Simulation summary

At the r²SCAN+rVV10 level, ordered TbTe₀.₂₅S₀.₇₅ (P6₃/mmc) shows a heat of formation of -2.17 eV/atom.
At the r²SCAN level, Sr₄In₃ (C2/c) shows a heat of formation of -0.45 eV/atom.
According to HSE06+D3, In2S5 (C2/c) has a heat of formation of -0.43 eV/atom.
At the r²SCAN level, dolomite-type BaTi(BO3)2 (R-3) shows a heat of formation of -3.05 eV/atom.
According to HSE, P4ON6 (Pnnm) has a heat of formation of -0.61 eV/atom.
According to r²SCAN, delafossite NdCuO₂ has a heat of formation of -2.44 eV/atom.
According to HSE06+D3, NbI₂Br₂ (Immm) has a heat of formation of -0.76 eV/atom.
At the r²SCAN level, ordered Cd₀.₅Zn₀.₅Te (I-42d) shows a heat of formation of -0.56 eV/atom.
According to r²SCAN, ErCdGa (P-62m) has a heat of formation of -0.59 eV/atom.
At the r²SCAN level, Y₅Ge₂O₁₂ (C2/m) shows a heat of formation of -3.15 eV/atom.
At the r²SCAN level, Nb₅N₆ (P6₃/mcm) shows a heat of formation of -1.28 eV/atom.
At the HSE level, HgSnS (Pmn2₁) shows a heat of formation of -0.27 eV/atom.
According to B3LYP, HP3-SiS₂ has a heat of formation of -0.69 eV/atom. Experimentally, SiS2 (Ibam) has a formation enthalpy of -250 kJ/mol (298 K, thermochemical tables).
At the r²SCAN+rVV10 level, Zn2Sn2Sb3P (C2) shows a heat of formation of -0.11 eV/atom.
According to r²SCAN, FeIr₅ (Cmmm) has a heat of formation of -0.06 eV/atom.
According to r²SCAN, Hf₄AlC₃ (P6₃/mmc) has a heat of formation of -0.95 eV/atom.
At the r²SCAN+rVV10 level, LaRhSi (P2₁3) shows a heat of formation of -1.04 eV/atom.
At the r²SCAN+rVV10 level, Sc₅Ga₂Sb (Cmcm) shows a heat of formation of -0.77 eV/atom.
According to r²SCAN+rVV10, MgCu2 (Cmcm) has a heat of formation of -0.01 eV/atom. In the lab, MgCu2 (Fd-3m) shows a formation enthalpy of -34.79 kJ/mol, or -0.1202 eV/atom (powder, solution calorimetry in liquid aluminium).
At the r²SCAN+rVV10 level, Ba2InTaO6 (Fm-3m) shows a heat of formation of -3.05 eV/atom.
According to HSE, orthorhombic perovskite SrHfO₃ (Pnma) has a heat of formation of -3.46 eV/atom. In experiments on it, the formation enthalpy is -1784 kJ/mol (298 K, Kubaschewski's thermochemical tables).
At the rev-vdW-DF2 level, rock-salt PbSe (Fm-3m) (no spin) shows a heat of formation of -0.56 eV/atom. In the lab, PbSe (NaCl type, Fm-3m) shows a formation enthalpy of -23.8 kcal/mol (298 K).
At the r²SCAN+rVV10 level, Ag2Se3 (Fdd2) shows a heat of formation of 0.00 eV/atom.
At the r²SCAN level, YPd7Cu5 (Imm2) shows a heat of formation of -0.34 eV/atom.